First-principles data

ordered GaAs0.25Sb0.75 in Cm, #8 by DFT (LDA) → volume 26.7 Å³ per atom
ZrS (zirconium monosulfide) in P4/nmm, #129 by revPBE → volume 18.2 Å³ per atom; vs experiment: volume 19.88 Å³/atom (diffraction)
MgScGaO4 in R3m, #160 by DFT (LDA) → volume 11.0 Å³ per atom
Y2Sc5InN8 in P4/mmm, #123 by PET-MAD-S 1.6 (machine-learned potential) → volume 12.4 Å³ per atom
cubic perovskite PbSnO3 in Pm-3m, at 4 GPa, started as Pmmm by DFT-PBEsol → volume 13.2 Å³ per atom; vs experiment: PbSnO3 (Fd-3m) at ambient pressure: volume 15.39 Å³/atom (diffraction)
LiCu2 in P6/mmm, #191 by DFT-PBEsol → volume 12.2 Å³ per atom
GeSi11 in C222 by DFT-PBEsol → volume 15.3 Å³ per atom
SnSi5C6 in Cm, #8, +1.2% biaxial strain in the (001) plane by DFT-PBEsol → volume 11.4 Å³ per atom
ordered MnSe0.5Te0.5 in P-6m2, #187 by DFT (LDA) → volume 19.4 Å³ per atom
Fe2Sb in P4/nmm, #129 by PET-OMat-S (machine-learned potential) (remark: not the ground state) → volume 15.7 Å³ per atom
WPt in P4/mmm by PET-OMat-S (machine-learned potential) → volume 15.6 Å³ per atom
monoclinic tungsten trioxide in P21/c, #14 by PET-OMAD-S (machine-learned potential) → volume 13.8 Å³ per atom; vs experiment: volume 13.22 Å³/atom (diffraction)
In3GaP4 in R3m, -1% uniaxial strain along [0001] by DFT-PBE → volume 24.9 Å³ per atom
Ga3PAs2 in Imm2, #44 by PET-OMAD-S (machine-learned potential) → volume 21.8 Å³ per atom
ordered Sn0.25Si0.25Ge0.5 in P-4m2, #115, +2.4% uniaxial strain along [001] by WC → volume 25.0 Å³ per atom
rock-salt lanthanum monotelluride in Fm-3m, #225 by DFT (r2SCAN) → volume 34.1 Å³ per atom; vs experiment: volume 33.22 Å³/atom (diffraction)